DFT results

crystal & symmetry & case & theory & result & observed \\
\hline
Mn$_{3}$AlC & Pm$\bar{3}$m & - & r2SCAN & modulus of elasticity in shear 78 GPa; E-modulus 192 GPa & - \\
Ba$_{3}$PbCl$_{8}$ & I4/mmm & - & HSE06 & computed smallest direct gap 5.75 eV; computed E$_{gap}$ with SO coupling 4.62 eV & - \\
Mn$_{3}$Ga & I4/mmm & - & r2SCAN & formation energy from the elements -0.16 eV/atom & - \\
TlPbSe$_{2}$ & Pmmn & - & rev-vdW-DF2 & formation energy from the elements -0.39 eV/atom & - \\
Fe$_{3}$Cu & Pm$\bar{3}$m & - & r2SCAN & maximum on-site magnetic moment 2.89 μ_B; saturation magnetisation μ_0M_s 2.06 T; abs(P(E$_{F}$)) 72 %; ferromagnetic stabilization energy relative to the lowest competing magnetic order 126 meV per magnetic atom & - \\
C$_{12}$H$_{7}$O$_{3}$F (001) surface & P$\bar{1}$ & - & r2SCAN+rVV10 & surface energy 0.15 J/m² & - \\
ThCo$_{2}$Sn$_{2}$ (100) surface & P4/nmm & - & r2SCAN & workfunction 4.18 eV & - \\
rock salt RbF & Fm$\bar{3}$m & non-spin-polarized & r2SCAN & modulus of elasticity in shear 14.5 GPa; E-modulus 37.4 GPa & RbF (Fm-3m): shear modulus 12.7 GPa (single crystal, Voigt-Reuss-Hill average of single-crystal constants); RbF (NaCl structure, Fm-3m): Young's modulus 33.35 GPa (polycrystal, 298 K, Voigt-Reuss-Hill average of single-crystal constants, from single-crystal elastic constants) \\
rutile NbO$_{2}$ & - & - & derived from r2SCAN and from the RPA on formation and cohesion (on r2SCAN's orbitals) & absolute difference between the RPA and DFT formation energies 0.122 eV/atom & - \\
BaAs$_{2}$P & C2/m & - & r2SCAN+rVV10 & modulus of elasticity in shear 25 GPa; E-modulus 62 GPa & - \\
orthorhombic KMgCl$_{3}$ & - & - & r2SCAN & formation energy from the elements -2.21 eV/atom & - \\
Ac$_{6}$PtTe$_{5}$ & C2/m & - & HSE06 with spin-orbit coupling & HSE06 band gap reduction due to spin-orbit coupling 0.00 eV; HSE06 band gap without SOC 0.00 eV & - \\
Mg$_{4}$VO$_{5}$ & I4/m & - & r2SCAN+DMFT on the frontier bands at 600 K, paramagnetic & paramagnetic bandgap E$_{g}$ from DMFT in the frontier-band subspace 6.3 eV; long-lived μ$_{loc}$ (DMFT, frontier bands) 3 μ_B & - \\
orthorhombic SiSe2 & Ibam & - & diffusion Monte Carlo on cohesion (with LDA's fixed nodes, against r2SCAN+rVV10) & DMC correction to the cohesive energy -0.11 eV/atom & - \\
Cr$_{5}$GeB$_{2}$ & I4/mcm & - & PBEsol & modulus of elasticity in shear 147.9 GPa; E-modulus 373 GPa & - \\
YInO3 & P63cm & - & HSE06 & formation energy from the elements -2.67 eV/atom & - \\